Computed values

rev-vdW-DF2 gives PdTa₄Te₄ (space group No. 55) a V/N of 26.3 Å³/atom.
HSE06 predicts that Cu₂SiTe₃ (space group No. 9) has a V/N of 26.3 Å³/atom.
r²SCAN+U+rVV10 gives copper(I) perrhenate (CuReO₄) (space group No. 63) a V/N of 13.4 Å³/atom.
r²SCAN predicts that Sr₄Sb₆O₁₉ (space group No. 141) has a V/N of 14.6 Å³/atom.
r²SCAN gives VZn2Ga (space group P4/mmm) a V/N of 13.9 Å³/atom.
r²SCAN+U gives titanium dioxide (TiO₂) (space group No. 12) a V/N of 11.0 Å³/atom. Experimentally, TiO2 (P42/mnm) has a volume of 10.38 Å³/atom (diffraction).
r²SCAN+rVV10 gives Hf15Ti4C16As4 (space group P-3m1) a V/N of 13.1 Å³/atom.
r²SCAN gives TiGeSe (space group No. 129) a V/N of 17.1 Å³/atom.
r²SCAN+U predicts that Ba₄Cu₃O₆(O₂) (space group No. 160) has a V/N of 15.6 Å³/atom.
HSE06 predicts that wolframite-type NiMoO4 (space group P2/c) has a V/N of 10.6 Å³/atom.
r²SCAN gives tantalum nitride (TaN) (space group No. 194) a V/N of 10.7 Å³/atom. In the lab, TaN (P6/mmm) shows a volume of 11.28 Å³/atom (diffraction).
r²SCAN predicts that NbMoAl₆ (space group No. 65) has a V/N of 15.3 Å³/atom.
r²SCAN gives Ti₃Au₂Al₄ (space group No. 139) a V/N of 16.2 Å³/atom.
r²SCAN gives CrRh2Ir4 (space group P-31m) a V/N of 13.9 Å³/atom.
r²SCAN gives zircon-type lutetium orthovanadate a V/N of 12.8 Å³/atom. In experiments on it, the volume is 12.80 Å³/atom (298 K, diffraction).
r²SCAN+rVV10 predicts that Ac₃MgIr (space group No. 160) has a V/N of 33.3 Å³/atom.